DFT results

L12 Co$_{3}$Ti, -3% biaxial strain in the (110) plane
functional: PET-OMat-S (machine-learned potential)
atomic volume: 11 Å³/atom
experimental value: unstrained Co3Ti (Pm-3m): volume = 11.38 Å³/atom (diffraction)

SnSc$_{3}$C$_{2}$ (space group P6$_{3}$/mmc)
functional: GGA-PBEsol
atomic volume: 16 Å³/atom

CdAuBaGe$_{2}$ (space group I$\bar{4}$m2)
functional: r²SCAN
atomic volume: 24 Å³/atom

SnFe$_{2}$Zr (space group Fm$\bar{3}$m)
functional: WC
atomic volume: 15 Å³/atom

C$_{20}$H$_{8}$S$_{2}$ (space group P2$_{1}$/c), at 4 GPa
functional: rVV10
atomic volume: 9 Å³/atom
experimental value: C20H8S2 (P21/c) at ambient pressure: volume = 10.75 Å³/atom (173 K, diffraction)

Mo$_{7}$V (space group P4/mmm)
functional: r²SCAN
atomic volume: 15 Å³/atom

InHfLu (space group P4/nmm)
functional: SG4
atomic volume: 24 Å³/atom

TaN (space group P$\bar{6}$2m)
functional: rev-vdW-DF2
atomic volume: 11 Å³/atom
experimental value: volume = 11.34 Å³/atom (diffraction)

HgMg$_{5}$S$_{4}$Te$_{2}$ (space group P3m1)
functional: MS0
atomic volume: 27 Å³/atom

AgCoCl3 (space group Cmc21)
functional: PET-OMat-S+D3(BJ) (machine-learned potential)
atomic volume: 23 Å³/atom

BeCu2SiSe4 (space group Pmm2)
functional: SevenNet-0 (machine-learned potential)
atomic volume: 20 Å³/atom

CuS$_{2}$C$_{2}$O$_{6}$F$_{6}$ (space group P$\bar{1}$)
functional: r2SCAN+D3(BJ)
atomic volume: 12 Å³/atom
experimental value: volume = 13.02 Å³/atom (diffraction)

La$_{2}$Sb (space group I4/mmm)
functional: GGA-PBEsol
atomic volume: 31 Å³/atom
experimental value: volume = 32.32 Å³/atom (diffraction)

Ti$_{2}$LaBaN$_{5}$ (space group P4/mmm), +0.5% uniaxial strain along [001]
functional: PET-OMat-S (machine-learned potential)
atomic volume: 15 Å³/atom

YAgCuIn (space group F-43m)
functional: DFT-LDA
atomic volume: 18 Å³/atom

BeP$_{2}$ (space group P2$_{1}$/c), -0.5% biaxial strain in the (010) plane
functional: HSE
atomic volume: 16 Å³/atom